Computed values

- rhombohedral Li₈GeO₆ (No. 148), +1.6% biaxial strain in the (0001) plane: PBEsol calculated E_g^dir 4.065 eV
- rutile tin(IV) oxide (No. 136), +1.5% biaxial strain in the (001) plane: GW (G₀W₀@PBE) calculated E_g^dir 1.813 eV [experiment: unstrained SnO2 (rutile, P42/mnm): band gap = 3.8 eV (powder, UV-vis-NIR diffuse reflectance)]
- orthorhombic silicon(IV) sulfide (SiS₂) (No. 72), at 8 GPa: PBE+D3(BJ) calculated E_g^dir 2.358 eV
- rhombohedral ordered In₀.₅Ga₀.₅AlO₃ (No. 146), +2% biaxial strain in the (0001) plane, other dimensions held: LDA calculated E_g^dir 2.555 eV
- trigonal ordered CuGa₀.₅Al₀.₅O₂ (No. 164): PBE calculated E_g^dir 2.202 eV
- BiSb3Se2Te4, sheet, +1.6% uniaxial strain in its plane, at right angles to a shortest lattice vector: HSE06 calculated E_g^dir 1.250 eV
- trigonal ordered W₀.₇₅Mo₀.₂₅Se₁.₅Te₀.₅ (No. 156), -1.5% biaxial strain in the (0001) plane: HSE06@PBE calculated E_g^dir 1.804 eV
- rock-salt burnt lime (No. 225): HSE06@PBE calculated E_g^dir 6.020 eV [experiment: smallest direct gap = 6.88 eV (NaCl structure, 2 K, at X)]
- orthorhombic Ti₂N₂FBr (No. 25): LDA calculated E_g^dir 0.495 eV
- wurtzite zinc telluride (No. 186): HSE06 calculated E_g^dir 2.294 eV [experiment: ZnTe (P63mc): band gap = 2.3 eV (nanostructure, micro-photoluminescence of single nanowires at room temperature)]
- trigonal Zn₄S₃O (No. 156): HSE06 calculated E_g^dir 2.031 eV
- monoclinic ordered Al₀.₂₅In₀.₅Ga₀.₂₅N (No. 8): GW (G₀W₀@PBE) calculated E_g^dir 1.353 eV
- orthorhombic zinc germanium dinitride, +4.5% biaxial strain in the (001) plane: HSE06@PBE calculated E_g^dir 2.593 eV [experiment: unstrained ZnGeN2 (Pna21): band gap = 3.2 eV]
- rhombohedral NaTaN₂ (No. 166): HSE06@PBE calculated E_g^dir 3.167 eV
- cubic cesium hexabromotellurate(IV) (Cs₂TeBr₆) (No. 225), on the lattice of Cs2TeI6: HSE06 calculated E_g^dir 3.188 eV
- trigonal AlBN₂ (No. 156): PW91 calculated E_g^dir 5.045 eV
- rhombohedral RbGeI3 (R3m): mBJ calculated E_g^dir 1.143 eV
- β-TaNO (No. 14), -3.6% uniaxial strain along [001]: PBE calculated E_g^dir 1.936 eV [experiment: unstrained TaNO (P21/c): smallest direct gap = 2.67 eV (powder, optical)]
- AsBN2 (R3m): LDA calculated E_g^dir 1.383 eV
- BeZnSeTe (Pmm2), +3.6% biaxial strain in the (100) plane: revPBE+D3(BJ) calculated E_g^dir 1.160 eV
- rhombohedral ordered AlSe₀.₅S₀.₅ (No. 160), at 6 GPa: PBE+D3(BJ) calculated E_g^dir 2.395 eV
- trigonal AlB₃N₄ (No. 156), +2% biaxial strain in the (11-20) plane: PBE calculated E_g^dir 4.489 eV
- monoclinic silicon(IV) oxide (SiO₂) (No. 5): B3LYP calculated E_g^dir 7.704 eV [experiment: SiO2 (P42/mnm): optical gap = 8.75 eV (single crystal, 290 K, optical absorption threshold)]
- monoclinic B₃N₂P (No. 8), +2.4% uniaxial strain along [010]: HSE06@PBE calculated E_g^dir 2.489 eV